crystal; space group; system; theory; remark; result; observed
SnSi4C5; R3m, No. 160; -; PET-OMAD-S (machine-learned potential); -; lowest optical phonon at the zone centre (negative if imaginary) 96.84 cm⁻¹; -
In2PAs; P213, No. 198; -; GFN1-xTB (tight binding); -; volume 23.7 Å³ per atom; -
HfZrSe4; -; sheet, +3% biaxial strain in its plane; HSE06@PBE; -; theoretical band gap 1.70 eV; -
Au10CdSn; C2, No. 5; -; GGA-PBEsol; -; density of states within about 0.4 eV of the Fermi level 0.294 states/eV per atom; -
Mn5SbO12; C2/m, No. 12; -; PBE+D3(BJ); -; net moment 0.78 μB per atom; -
MoSSe; P3m1; -; PBE+D3(BJ); -; theoretical band gap 0.35 eV; MoSSe (P3m1): band gap = 1.96 eV (film, 1 layer, 13 K, scanning tunnelling spectroscopy)
GeBi2STe3; Imm2, No. 44; -; LDA; doubtful: it includes the strain energy of another functional's geometry; energy of formation -0.03 eV per atom; -
SnSi2; P6/mmm, No. 191; -; GGA-PBEsol; doubtful: it relaxed to a cell whose proportions differ from the given one's by over 8%; "density of states within about 0.2 eV of the Fermi level 0.545 states/eV per atom; mean Fermi velocity 11.10 10⁵ m/s; energy relative to the P-3m1 structure 177.1 meV/atom"; -